Relaxed structures from a DFT study of Ni on B's site in BN (P63/mmc)

They can include metastable forms and reference structures, such as a clean host or a free molecule. Learned potentials proposed many of the starting structures, and made any amorphous part.

A periodic cell (B47N48Ni, net moment 3 μB), relaxed in DD-RSH-CAM:
96
Lattice="3.7508 -6.4965 6.5286 -7.5016 0 6.5286 -5.001 -8.662 0" pbc="T T T"
N -3.749 -3.58 1.534
B -2.504 -2.886 1.539
N -2.525 -1.461 1.534
B -1.253 -5.053 1.612
N -1.25 -3.61 1.586
B -0.001 -2.885 1.613
B -3.711 -9.419 1.68
B -2.451 -7.237 1.68
N -2.498 -5.775 1.668
B -3.747 -5.009 1.666
N 0 -1.446 1.669
B -1.287 -0.746 1.665
N -6.4 -8.019 1.835
N -3.602 -8.027 1.839
N -5.007 -5.606 1.837
Ni -5.001 -7.219 2.611
N -5.001 -7.218 4.719
B -3.749 -12.273 4.905
N -2.499 -11.551 4.906
N -5.001 -11.549 4.907
B -7.508 -10.108 4.907
B -5.001 -10.112 4.912
B -2.494 -10.112 4.909
N -8.753 -9.384 4.897
N -6.252 -9.385 4.915
N -3.749 -9.385 4.915
N -1.249 -9.385 4.891
B -6.279 -7.955 4.886
B -3.723 -7.956 4.881
B -8.76 -7.942 4.911
B -1.242 -7.944 4.896
N -7.503 -7.218 4.917
N -2.497 -7.218 4.907
N 0.001 -7.218 4.885
B -7.507 -5.771 4.913
B -2.495 -5.772 4.904
B 0.003 -5.775 4.894
B -5.001 -5.743 4.883
N -6.252 -5.05 4.915
N -3.75 -5.051 4.911
N -1.25 -5.052 4.897
N 1.251 -5.052 4.895
B -6.254 -3.601 4.904
B -3.752 -3.602 4.904
B -1.25 -3.609 4.902
N -5.001 -2.886 4.894
N -2.501 -2.886 4.902
B -5.005 -1.441 4.894
N -6.256 -12.271 8.126
B -7.498 -11.554 8.119
B -5.003 -11.549 8.148
N -9.972 -10.141 8.103
N -7.49 -10.113 8.114
N -5.003 -10.102 8.121
N -2.523 -10.066 8.084
B -8.734 -9.395 8.107
B -6.246 -9.386 8.114
B -3.764 -9.363 8.096
B -1.259 -9.369 8.072
N -8.707 -7.949 8.101
N -6.239 -7.941 8.103
N -3.761 -7.925 8.091
N -1.265 -7.931 8.07
B -7.481 -7.218 8.108
B -5.003 -7.21 8.114
B -2.51 -7.212 8.09
B -0.017 -7.218 8.073
N -7.5 -5.775 8.126
N -5.008 -5.772 8.113
N -2.519 -5.774 8.102
N -0.047 -5.775 8.088
B -6.257 -5.05 8.125
B -3.758 -5.055 8.115
B -1.276 -5.052 8.102
N -6.251 -3.613 8.129
N -3.745 -3.62 8.114
B -4.991 -2.906 8.112
B -3.802 -13.727 8.206
N -3.76 -12.266 8.207
B -2.515 -11.499 8.206
B -7.505 -14.435 11.429
N -8.752 -13.715 11.421
N -6.252 -13.715 11.433
B -8.75 -12.275 11.431
B -6.254 -12.272 11.431
N -7.501 -11.55 11.423
N -5.001 -11.55 11.432
B -7.499 -10.108 11.418
B -5.001 -10.105 11.422
N -6.249 -9.384 11.408
N -3.751 -9.382 11.422
B -6.249 -7.94 11.413
B -3.751 -7.937 11.42
N -5 -7.218 11.413
N -2.501 -7.217 11.419
B -5 -5.774 11.425

A periodic cell (B47N48Ni, charge -1, net moment 2 μB), relaxed in DD-RSH-CAM with forces of up to 0.17 eV/Å left:
96
Lattice="3.7508 -6.4965 6.5286 -7.5016 0 6.5286 -5.001 -8.662 0" pbc="T T T"
N -3.751 -3.579 1.546
B -2.509 -2.888 1.531
N -2.529 -1.466 1.483
B -1.286 -0.731 1.504
B -1.265 -5.057 1.637
N -1.252 -3.611 1.581
B -0.003 -2.879 1.587
N 0.003 -1.449 1.592
B -3.701 -9.405 1.66
B -2.467 -7.25 1.733
N -2.501 -5.776 1.726
B -3.769 -5.015 1.734
N -3.592 -8.043 1.892
N -5.017 -5.585 1.933
Ni -5.115 -7.295 2.637
B -3.748 -12.274 4.899
N -4.999 -11.548 4.903
N -2.499 -11.549 4.899
B -7.504 -10.106 4.905
B -4.998 -10.109 4.931
B -2.495 -10.109 4.917
N -8.75 -9.382 4.893
N -6.251 -9.383 4.936
N -3.748 -9.386 4.948
N -1.248 -9.383 4.894
B -8.757 -7.939 4.913
B -3.732 -7.949 4.949
B -1.245 -7.941 4.903
N -7.501 -7.217 4.942
N -4.997 -7.215 4.923
N -2.496 -7.217 4.944
N 0.003 -7.218 4.878
B -7.504 -5.771 4.938
B -2.496 -5.772 4.926
B 0.002 -5.773 4.887
N 1.251 -5.053 4.88
N -1.249 -5.05 4.898
B -6.252 -3.605 4.913
B -3.751 -3.604 4.911
B -1.248 -3.607 4.897
N -5.001 -2.885 4.897
N -2.5 -2.886 4.897
B -5.002 -1.44 4.891
B -6.263 -7.946 4.968
B -4.999 -5.754 4.952
N -6.253 -5.05 4.956
N -3.747 -5.048 4.95
N -2.632 -14.504 8.016
B -0.015 -7.217 8.033
N -0.051 -5.776 8.038
B -3.786 -13.733 8.051
N -6.253 -12.271 8.113
N -3.758 -12.262 8.147
B -7.493 -11.554 8.114
B -4.992 -11.551 8.126
N -9.963 -10.149 8.072
N -7.485 -10.114 8.112
N -5.001 -10.1 8.123
N -2.524 -10.054 8.069
B -8.732 -9.395 8.101
B -6.242 -9.386 8.121
B -3.761 -9.36 8.093
B -1.257 -9.367 8.071
N -8.703 -7.952 8.11
N -6.237 -7.941 8.118
N -3.761 -7.92 8.106
N -1.266 -7.927 8.065
B -7.484 -7.22 8.123
B -5.003 -7.208 8.127
B -2.508 -7.21 8.096
N -7.501 -5.775 8.145
N -5.009 -5.77 8.131
N -2.519 -5.772 8.114
B -3.758 -5.056 8.125
B -1.272 -5.052 8.09
B -6.261 -5.049 8.136
N -6.249 -3.613 8.126
N -3.74 -3.622 8.113
B -4.987 -2.907 8.098
B -2.497 -11.496 8.212
B -7.504 -14.436 11.424
N -8.749 -13.714 11.408
N -6.252 -13.714 11.427
B -8.751 -12.274 11.427
B -6.252 -12.271 11.431
N -7.5 -11.55 11.418
N -5 -11.548 11.436
B -7.5 -10.108 11.418
B -5.001 -10.104 11.42
N -6.251 -9.384 11.401
N -3.749 -9.383 11.417
B -6.248 -7.94 11.405
B -3.751 -7.938 11.413
N -5 -7.218 11.399
N -2.5 -7.218 11.41
B -4.997 -5.773 11.426

A periodic cell (B47N48Ni, charge -3), relaxed in DD-RSH-CAM with forces of up to 0.11 eV/Å left:
96
Lattice="3.7508 -6.4965 6.5286 -7.5016 0 6.5286 -5.001 -8.662 0" pbc="T T T"
N -3.752 -3.584 1.528
B -2.511 -2.882 1.537
N -2.524 -1.457 1.528
B -1.269 -5.058 1.622
N -1.252 -3.608 1.585
B -0.006 -2.869 1.622
B -3.722 -9.367 1.738
B -2.501 -7.252 1.739
N -2.497 -5.773 1.71
B -3.784 -5.037 1.731
N -0.001 -1.449 1.704
B -1.281 -0.701 1.724
N -6.373 -8.005 1.928
N -3.637 -8.007 1.917
N -5.006 -5.635 1.945
Ni -5.027 -7.219 3.147
B -6.216 -7.921 4.735
B -3.781 -7.923 4.761
B -5 -5.811 4.751
B -3.749 -12.274 4.904
N -4.996 -11.559 4.899
N -2.5 -11.554 4.894
B -7.486 -10.103 4.859
B -5.002 -10.109 4.869
B -2.515 -10.103 4.873
N -8.75 -9.383 4.857
N -6.249 -9.401 4.862
N -3.752 -9.399 4.862
N -1.254 -9.382 4.86
B -8.742 -7.931 4.87
B -1.261 -7.931 4.857
N -7.516 -7.208 4.86
N -2.487 -7.209 4.852
N 0.004 -7.216 4.874
B -7.506 -5.773 4.867
B -2.497 -5.773 4.857
B 0.004 -5.774 4.891
N -1.239 -5.052 4.887
N 1.257 -5.056 4.899
N -6.267 -5.045 4.862
N -3.735 -5.046 4.857
B -6.253 -3.622 4.863
B -3.744 -3.622 4.855
B -1.246 -3.611 4.884
N -5 -2.888 4.855
N -2.494 -2.89 4.871
B -4.993 -1.447 4.867
N -4.999 -7.217 5.107
N -1.267 -7.931 8.049
N -6.253 -12.273 8.114
B -7.493 -11.554 8.1
N -9.975 -10.135 8.108
N -7.488 -10.114 8.102
N -5 -10.104 8.114
N -2.518 -10.072 8.08
B -8.741 -9.389 8.105
B -6.242 -9.388 8.096
B -3.752 -9.372 8.082
B -1.257 -9.376 8.061
N -8.713 -7.949 8.109
N -6.24 -7.943 8.104
N -3.76 -7.928 8.087
B -7.491 -7.223 8.099
B -5.003 -7.213 8.085
B -2.509 -7.215 8.064
B -0.01 -7.216 8.061
N -7.5 -5.775 8.123
N -5.007 -5.771 8.107
N -2.517 -5.773 8.08
N -0.039 -5.776 8.079
B -3.758 -5.054 8.088
B -1.262 -5.057 8.085
B -6.26 -5.049 8.109
N -6.25 -3.612 8.124
N -3.744 -3.617 8.097
B -4.995 -2.893 8.104
N -3.76 -12.266 8.249
B -4.984 -11.558 8.153
B -3.754 -13.745 8.267
B -2.474 -11.53 8.271
B -7.5 -14.436 11.433
N -8.751 -13.716 11.423
N -6.257 -13.711 11.416
B -8.756 -12.273 11.437
B -6.257 -12.269 11.427
N -7.508 -11.546 11.418
N -5.014 -11.542 11.422
B -7.512 -10.101 11.411
B -5.006 -10.103 11.416
N -6.256 -9.38 11.405
N -3.755 -9.38 11.407
B -6.252 -7.937 11.415
B -3.748 -7.94 11.42
N -4.999 -7.218 11.418
N -2.499 -7.219 11.409
B -4.997 -5.775 11.44

A periodic cell (B47N48Ni, charge -3), relaxed in DD-RSH-CAM with forces of up to 0.21 eV/Å left:
96
Lattice="3.7508 -6.4965 6.5286 -7.5016 0 6.5286 -5.001 -8.662 0" pbc="T T T"
N -3.636 -7.994 1.398
B -2.488 -7.247 1.543
N -2.532 -1.464 1.501
N -0.003 -1.441 1.481
B -1.292 -0.702 1.456
B -1.272 -5.053 1.627
N -3.757 -3.588 1.59
N -1.253 -3.604 1.591
B -2.517 -2.887 1.555
B -0.007 -2.864 1.561
N -2.502 -5.774 1.659
B -3.787 -5.04 1.757
N -5.006 -5.641 2.015
Ni -4.993 -7.473 2.703
B -6.232 -7.922 4.664
B -3.769 -7.924 4.655
B -3.75 -12.276 4.933
N -4.998 -11.563 4.946
N -2.501 -11.556 4.928
B -7.482 -10.099 4.907
B -5 -10.109 4.932
B -2.52 -10.103 4.913
N -8.75 -9.38 4.875
N -6.247 -9.399 4.9
N -3.754 -9.402 4.901
N -1.254 -9.382 4.879
B -8.748 -7.926 4.88
B -1.258 -7.929 4.882
N -7.523 -7.203 4.863
N -2.48 -7.206 4.87
N 0.008 -7.218 4.896
B -7.509 -5.777 4.923
B -2.491 -5.781 4.929
B 0.005 -5.776 4.913
N -1.239 -5.052 4.931
N 1.253 -5.056 4.908
B -6.253 -3.609 4.932
B -3.742 -3.613 4.941
B -1.246 -3.612 4.936
N -4.999 -2.885 4.924
N -2.495 -2.888 4.932
B -4.992 -1.441 4.896
N -5.002 -7.179 4.995
B -5.001 -5.77 5.019
N -6.264 -5.037 4.982
N -3.736 -5.042 4.987
N -2.613 -14.483 7.951
B -11.214 -9.371 7.992
B -3.764 -13.74 8.08
B -7.495 -11.549 8.149
N -9.969 -10.135 8.069
N -7.487 -10.11 8.146
N -2.517 -10.074 8.145
B -8.736 -9.385 8.105
B -6.241 -9.382 8.146
B -3.752 -9.371 8.133
B -1.26 -9.375 8.127
N -8.703 -7.944 8.103
N -3.758 -7.928 8.139
N -1.269 -7.93 8.111
B -7.482 -7.217 8.131
B -4.999 -7.208 8.131
B -2.511 -7.213 8.125
B -0.015 -7.216 8.073
N -7.502 -5.769 8.147
N -2.52 -5.771 8.148
N -0.05 -5.774 8.088
B -1.269 -5.052 8.135
B -6.261 -5.043 8.148
N -6.253 -3.605 8.131
B -4.993 -2.892 8.121
N -6.254 -12.268 8.154
N -3.756 -12.268 8.203
B -4.984 -11.554 8.172
N -5 -10.101 8.166
N -6.235 -7.937 8.151
N -5.009 -5.765 8.161
B -3.759 -5.052 8.157
N -3.745 -3.614 8.156
B -2.475 -11.532 8.298
N -8.754 -13.713 11.426
N -6.261 -13.709 11.425
B -6.258 -12.27 11.441
N -7.507 -11.546 11.434
N -5.012 -11.541 11.448
B -7.514 -10.102 11.426
B -5.005 -10.103 11.438
N -6.255 -9.383 11.42
N -3.755 -9.378 11.432
B -6.249 -7.938 11.425
B -3.748 -7.936 11.43
N -4.999 -7.219 11.419
N -2.498 -7.218 11.415
B -7.506 -14.434 11.459
B -8.757 -12.274 11.454
B -4.998 -5.773 11.463

A periodic cell (B47N48Ni, charge +3), relaxed in DD-RSH-CAM with forces of up to 0.20 eV/Å left:
96
Lattice="3.7508 -6.4965 6.5286 -7.5016 0 6.5286 -5.001 -8.662 0" pbc="T T T"
Ni -5.008 -7.222 0.728
N -6.332 -7.986 1.548
N -3.671 -7.987 1.53
N -5.003 -5.682 1.528
B -3.745 -9.417 1.632
B -2.469 -7.204 1.632
N -2.49 -5.77 1.633
B -1.239 -5.05 1.646
B -3.724 -5.036 1.639
B 0.003 -2.898 1.647
N 0.002 -1.455 1.634
B -1.254 -0.756 1.647
N -3.749 -3.602 1.689
N -1.246 -3.612 1.658
B -2.495 -2.891 1.684
N -2.508 -1.451 1.694
B -3.756 -12.268 4.868
N -5.004 -11.547 4.88
N -2.503 -11.548 4.867
B -7.503 -10.107 4.883
B -5.001 -10.104 4.878
B -2.501 -10.101 4.874
N -8.751 -9.383 4.879
N -6.252 -9.384 4.877
N -3.751 -9.382 4.875
N -1.251 -9.384 4.884
B -8.748 -7.942 4.869
B -6.251 -7.94 4.875
B -3.75 -7.939 4.882
B -1.249 -7.942 4.891
N -7.501 -7.219 4.87
N -5.001 -7.22 4.885
N -2.499 -7.22 4.891
N 0.001 -7.217 4.891
B -7.499 -5.775 4.875
B -5 -5.777 4.884
B -2.503 -5.778 4.894
B -0.004 -5.778 4.885
N -6.248 -5.054 4.88
N -3.75 -5.053 4.892
N -1.252 -5.055 4.894
N 1.251 -5.052 4.873
B -6.251 -3.61 4.882
B -3.751 -3.611 4.891
B -1.252 -3.612 4.889
N -4.999 -2.888 4.885
N -2.499 -2.887 4.891
B -4.998 -1.448 4.876
B -3.783 -13.699 8.175
N -6.256 -12.271 8.192
N -3.765 -12.263 8.168
B -7.502 -11.547 8.189
B -5.014 -11.54 8.185
B -2.529 -11.53 8.168
N -9.994 -10.118 8.198
N -7.503 -10.105 8.188
N -5.003 -10.101 8.187
N -2.508 -10.096 8.21
B -8.749 -9.385 8.193
B -6.252 -9.383 8.186
B -3.755 -9.375 8.197
B -1.253 -9.382 8.213
N -8.738 -7.941 8.195
N -6.249 -7.941 8.182
N -3.751 -7.935 8.19
N -1.25 -7.942 8.213
B -7.49 -7.214 8.185
B -4.999 -7.219 8.18
B -2.499 -7.22 8.199
B -0.004 -7.219 8.217
N -7.494 -5.773 8.174
N -4.995 -5.777 8.177
N -2.505 -5.778 8.198
N -0.013 -5.775 8.215
B -6.243 -5.055 8.172
B -3.749 -5.053 8.18
B -1.261 -5.052 8.203
N -6.249 -3.615 8.174
N -3.748 -3.611 8.189
B -4.999 -2.898 8.186
B -7.483 -14.447 11.392
N -6.25 -13.713 11.392
B -6.247 -12.267 11.392
B -8.752 -12.248 11.393
N -7.501 -11.548 11.397
N -4.997 -11.549 11.402
B -7.5 -10.101 11.406
B -5 -10.106 11.408
N -6.25 -9.383 11.412
N -3.748 -9.385 11.408
B -6.255 -7.944 11.41
B -3.75 -7.946 11.397
N -5 -7.219 11.401
N -2.499 -7.219 11.397
B -5.019 -5.786 11.395
N -8.751 -13.713 11.502

A periodic cell (B47N48Ni, charge +3), relaxed in DD-RSH-CAM:
96
Lattice="3.7508 -6.4965 6.5286 -7.5016 0 6.5286 -5.001 -8.662 0" pbc="T T T"
N -3.62 -8.017 1.476
B -3.726 -9.451 1.697
B -2.431 -7.207 1.697
N -2.493 -5.774 1.734
B -1.231 -5.051 1.715
B -3.709 -5.012 1.708
N -3.744 -3.595 1.709
N -1.245 -3.613 1.711
B -2.491 -2.894 1.706
B 0.008 -2.906 1.714
N -2.51 -1.459 1.711
N 0.003 -1.452 1.736
B -1.264 -0.78 1.713
B -3.755 -12.269 4.843
N -2.502 -11.546 4.829
N 1.247 -5.053 4.834
N -5.001 -11.55 4.887
B -7.503 -10.107 4.898
B -4.999 -10.107 4.891
B -2.499 -10.098 4.864
N -8.749 -9.385 4.876
N -6.251 -9.384 4.89
N -3.752 -9.383 4.88
N -1.251 -9.382 4.881
B -8.746 -7.944 4.856
B -6.25 -7.939 4.889
B -3.751 -7.939 4.895
B -1.25 -7.941 4.896
N -7.499 -7.219 4.872
N -5.001 -7.218 4.876
N -2.502 -7.218 4.898
N -0.001 -7.219 4.887
B -7.503 -5.773 4.88
B -5.002 -5.774 4.897
B -2.502 -5.776 4.909
B -0.007 -5.78 4.875
N -6.25 -5.053 4.886
N -3.751 -5.054 4.902
N -1.252 -5.053 4.905
B -6.252 -3.608 4.886
B -3.753 -3.611 4.906
B -1.25 -3.611 4.905
N -4.999 -2.888 4.889
N -2.5 -2.888 4.91
B -4.995 -1.449 4.862
Ni -1.256 -13.717 6.946
N -2.631 -14.506 8.023
N -1.257 -12.124 8.013
B -3.821 -13.697 8.236
N -6.258 -12.269 8.204
B -7.505 -11.549 8.185
B -5.021 -11.536 8.236
B -2.551 -11.496 8.233
N -9.983 -10.131 8.213
N -7.498 -10.107 8.185
N -5.007 -10.1 8.205
N -2.516 -10.078 8.224
B -8.736 -9.392 8.2
B -6.251 -9.38 8.186
B -3.769 -9.364 8.2
B -1.253 -9.372 8.217
N -8.721 -7.943 8.216
N -6.239 -7.939 8.174
N -3.752 -7.931 8.175
N -1.252 -7.939 8.203
B -7.475 -7.215 8.195
B -4.996 -7.213 8.169
B -2.504 -7.218 8.183
B -0.012 -7.223 8.218
N -7.495 -5.776 8.204
N -5.002 -5.773 8.169
N -2.509 -5.777 8.181
N -0.031 -5.776 8.225
B -6.248 -5.055 8.185
B -3.754 -5.059 8.164
B -1.274 -5.046 8.2
N -6.246 -3.614 8.201
N -3.745 -3.62 8.178
B -4.99 -2.911 8.191
N -3.763 -12.264 8.264
B -7.473 -14.453 11.312
N -6.246 -13.715 11.348
B -8.751 -12.238 11.316
B -5.029 -5.792 11.316
N -8.751 -13.715 11.397
B -6.245 -12.267 11.359
N -7.5 -11.546 11.354
N -5 -11.549 11.4
B -7.5 -10.098 11.39
B -5.002 -10.105 11.404
N -6.251 -9.383 11.407
N -3.749 -9.384 11.403
B -6.256 -7.946 11.391
B -3.751 -7.948 11.36
N -5.001 -7.22 11.355
N -2.497 -7.221 11.35

A periodic cell (B47N48Ni, charge +1, net moment 2 μB), relaxed in DD-RSH-CAM with forces of up to 0.14 eV/Å left:
96
Lattice="3.7508 -6.4965 6.5286 -7.5016 0 6.5286 -5.001 -8.662 0" pbc="T T T"
B -2.45 -7.23 1.625
N -2.491 -5.774 1.588
B -3.698 -5.009 1.606
B -1.236 -5.048 1.58
N -3.747 -3.59 1.565
N -1.247 -3.609 1.588
B -2.491 -2.884 1.567
B 0.006 -2.889 1.614
N -2.518 -1.458 1.562
B -1.275 -0.749 1.644
B -3.718 -9.42 1.659
N 0.002 -1.446 1.657
N -6.379 -8 1.765
N -3.621 -8.007 1.787
N -5.007 -5.594 1.872
Ni -5.003 -7.295 2.67
N -5.001 -7.219 4.742
B -3.75 -12.273 4.903
N -2.499 -11.55 4.913
N -5.001 -11.547 4.908
B -7.511 -10.109 4.912
B -5.001 -10.112 4.922
B -2.491 -10.112 4.913
N -8.753 -9.382 4.901
N -6.253 -9.384 4.925
N -3.748 -9.385 4.927
N -1.248 -9.384 4.902
B -6.283 -7.956 4.911
B -3.719 -7.957 4.909
B -8.762 -7.941 4.913
B -1.239 -7.943 4.905
N -7.504 -7.217 4.924
N -2.497 -7.218 4.922
N 0.002 -7.217 4.89
B -7.508 -5.77 4.914
B -2.495 -5.771 4.912
B 0.002 -5.774 4.894
B -5.001 -5.741 4.899
N -1.252 -5.052 4.896
N 1.251 -5.052 4.896
N -6.251 -5.05 4.905
N -3.751 -5.049 4.905
B -6.255 -3.598 4.902
B -3.752 -3.599 4.905
B -1.25 -3.608 4.901
N -5.002 -2.885 4.891
N -2.501 -2.886 4.901
B -5.005 -1.44 4.895
B -3.803 -13.723 8.149
N -6.26 -12.273 8.118
N -3.766 -12.267 8.124
B -7.505 -11.553 8.124
B -5.02 -11.545 8.114
B -2.564 -11.497 8.147
N -9.98 -10.132 8.112
N -7.495 -10.112 8.12
N -5.008 -10.104 8.121
N -2.521 -10.076 8.111
B -8.738 -9.394 8.112
B -6.255 -9.384 8.121
B -3.776 -9.364 8.12
B -1.257 -9.367 8.103
N -8.716 -7.947 8.095
N -6.242 -7.942 8.112
N -3.76 -7.931 8.117
N -1.263 -7.938 8.102
B -7.482 -7.219 8.107
B -5.005 -7.21 8.13
B -2.511 -7.213 8.115
B -0.013 -7.222 8.095
N -7.499 -5.777 8.117
N -5.008 -5.772 8.123
N -2.515 -5.777 8.117
N -0.039 -5.779 8.09
B -6.255 -5.051 8.129
B -3.758 -5.056 8.127
B -1.275 -5.052 8.106
N -6.248 -3.612 8.134
N -3.748 -3.619 8.124
B -4.992 -2.903 8.122
B -7.506 -14.436 11.426
N -8.752 -13.713 11.423
N -6.253 -13.714 11.432
B -8.75 -12.273 11.422
B -6.252 -12.272 11.426
N -7.5 -11.549 11.428
N -4.999 -11.549 11.425
B -7.497 -10.106 11.418
B -5 -10.103 11.417
N -6.249 -9.384 11.411
N -3.75 -9.38 11.418
B -6.249 -7.94 11.414
B -3.752 -7.935 11.419
N -5.002 -7.216 11.416
N -2.501 -7.217 11.421
B -5 -5.774 11.423

A periodic cell (B47N48Ni, charge +1), relaxed in DD-RSH-CAM with forces of up to 0.12 eV/Å left:
96
Lattice="3.7508 -6.4965 6.5286 -7.5016 0 6.5286 -5.001 -8.662 0" pbc="T T T"
N -2.496 -5.772 1.549
B -2.496 -2.887 1.547
N -2.513 -1.453 1.535
N -0.001 -1.455 1.548
B -1.261 -0.749 1.544
B -3.74 -9.434 1.572
B -2.457 -7.208 1.573
B -1.241 -5.051 1.564
B -3.725 -5.026 1.574
N -3.749 -3.595 1.55
N -1.25 -3.612 1.563
B 0.001 -2.898 1.566
N -6.355 -7.995 1.673
N -3.63 -8.016 1.755
N -5.009 -5.635 1.775
Ni -5.027 -7.239 2.788
B -3.749 -12.273 4.895
N -2.498 -11.55 4.898
N -5.001 -11.549 4.908
B -7.508 -10.109 4.921
B -5.001 -10.113 4.946
B -2.492 -10.112 4.917
N -8.753 -9.384 4.904
N -1.248 -9.384 4.898
B -8.761 -7.943 4.916
B -1.241 -7.943 4.912
N -5 -7.217 4.917
N 0.002 -7.219 4.884
B -7.508 -5.77 4.942
B -2.494 -5.77 4.945
B 0.002 -5.775 4.889
N -1.25 -5.052 4.904
N 1.25 -5.052 4.883
B -6.254 -3.599 4.913
B -3.751 -3.601 4.922
B -1.251 -3.608 4.906
N -5.001 -2.886 4.902
N -2.502 -2.886 4.907
B -5.004 -1.442 4.891
N -6.252 -9.384 4.955
N -3.748 -9.386 4.954
B -6.278 -7.954 4.993
B -3.723 -7.955 4.989
N -7.505 -7.218 4.954
N -2.497 -7.218 4.953
B -5.002 -5.743 4.988
N -6.253 -5.049 4.952
N -3.75 -5.05 4.956
B -3.79 -13.705 8.086
N -6.26 -12.267 8.126
N -3.765 -12.261 8.091
B -7.506 -11.549 8.136
B -5.017 -11.541 8.114
B -2.54 -11.513 8.118
N -9.99 -10.128 8.102
N -7.502 -10.106 8.133
N -5.007 -10.1 8.131
N -2.514 -10.082 8.103
B -8.745 -9.391 8.117
B -6.254 -9.383 8.138
B -3.765 -9.369 8.125
B -1.255 -9.371 8.1
N -8.729 -7.943 8.102
N -6.246 -7.94 8.135
N -3.755 -7.933 8.133
N -1.256 -7.936 8.109
B -7.485 -7.215 8.124
B -5.001 -7.213 8.148
B -2.505 -7.213 8.13
B -0.009 -7.216 8.086
N -7.499 -5.774 8.121
N -5.005 -5.775 8.143
N -2.51 -5.775 8.136
N -0.026 -5.772 8.085
B -6.25 -5.053 8.135
B -3.755 -5.055 8.145
B -1.269 -5.047 8.117
N -6.253 -3.613 8.123
N -3.75 -3.616 8.14
B -4.997 -2.907 8.125
B -7.505 -14.436 11.406
N -8.751 -13.716 11.397
N -6.252 -13.715 11.425
B -8.75 -12.276 11.409
B -6.252 -12.271 11.419
N -7.501 -11.55 11.413
N -5 -11.549 11.428
B -7.498 -10.107 11.41
B -5.002 -10.104 11.412
N -6.25 -9.383 11.401
N -3.751 -9.383 11.413
B -6.248 -7.94 11.402
B -3.751 -7.938 11.405
N -4.999 -7.217 11.401
N -2.501 -7.218 11.411
B -5 -5.774 11.403

A periodic cell (B47N48Ni, charge +1, net moment 4 μB), relaxed in DD-RSH-CAM with forces of up to 0.25 eV/Å left:
96
Lattice="3.7508 -6.4965 6.5286 -7.5016 0 6.5286 -5.001 -8.662 0" pbc="T T T"
B -3.717 -9.396 1.51
N -3.671 -7.992 1.512
B -2.478 -7.247 1.522
N 0.001 -1.449 1.542
N -2.496 -5.779 1.566
B -1.243 -5.057 1.577
B -3.706 -5.016 1.605
N -3.743 -3.591 1.597
N -1.248 -3.613 1.583
B -2.49 -2.893 1.586
B 0.004 -2.893 1.568
N -2.512 -1.458 1.581
B -1.26 -0.778 1.578
N -6.38 -8.008 1.811
N -5.008 -5.622 1.839
Ni -4.893 -7.293 2.789
B -3.749 -12.27 4.897
N -5.002 -11.55 4.908
N -2.498 -11.548 4.903
B -7.509 -10.106 4.915
B -5.003 -10.113 4.936
B -2.494 -10.109 4.914
N -8.754 -9.385 4.895
N -6.252 -9.383 4.939
N -3.752 -9.384 4.949
N -1.248 -9.386 4.903
B -8.763 -7.943 4.913
B -1.243 -7.945 4.912
N -7.508 -7.217 4.938
N -5.003 -7.218 4.872
N -2.498 -7.216 4.948
N 0 -7.219 4.893
B -7.508 -5.77 4.932
B -2.495 -5.768 4.937
B 0.001 -5.776 4.895
N -3.752 -5.05 4.939
N -1.25 -5.051 4.907
N 1.248 -5.05 4.895
N -6.254 -5.047 4.938
B -6.254 -3.598 4.911
B -3.752 -3.601 4.916
B -1.254 -3.607 4.906
N -5.001 -2.885 4.895
N -2.503 -2.884 4.904
B -5.008 -1.44 4.89
B -6.282 -7.951 4.956
B -3.723 -7.954 4.979
B -5.005 -5.744 4.957
B -3.818 -13.699 8.118
N -6.259 -12.267 8.123
N -3.76 -12.266 8.075
B -7.508 -11.546 8.131
B -5.019 -11.54 8.098
B -2.546 -11.498 8.129
N -9.983 -10.133 8.069
N -7.497 -10.108 8.123
N -5.005 -10.102 8.124
N -2.515 -10.075 8.129
B -8.745 -9.39 8.087
B -6.255 -9.382 8.13
B -3.77 -9.364 8.135
B -1.25 -9.37 8.137
N -8.72 -7.947 8.071
N -6.242 -7.941 8.13
N -3.755 -7.929 8.143
N -1.254 -7.935 8.14
B -7.488 -7.22 8.109
B -2.507 -7.212 8.149
B -0.01 -7.22 8.127
N -7.499 -5.777 8.118
N -5.007 -5.774 8.144
N -2.514 -5.775 8.15
N -0.035 -5.772 8.118
B -6.254 -5.051 8.132
B -3.76 -5.053 8.15
B -1.281 -5.043 8.133
N -6.252 -3.612 8.116
N -3.748 -3.617 8.137
B -4.995 -2.901 8.108
B -5.004 -7.211 8.152
B -7.504 -14.435 11.42
N -8.754 -13.716 11.403
N -6.252 -13.712 11.419
B -8.751 -12.277 11.408
B -6.254 -12.271 11.42
N -7.504 -11.55 11.416
N -5.001 -11.55 11.426
B -7.497 -10.108 11.413
B -5.003 -10.105 11.416
N -6.25 -9.382 11.408
N -3.753 -9.383 11.416
B -6.249 -7.939 11.409
B -3.751 -7.939 11.411
N -5 -7.216 11.411
N -2.504 -7.216 11.407
B -5.002 -5.773 11.406
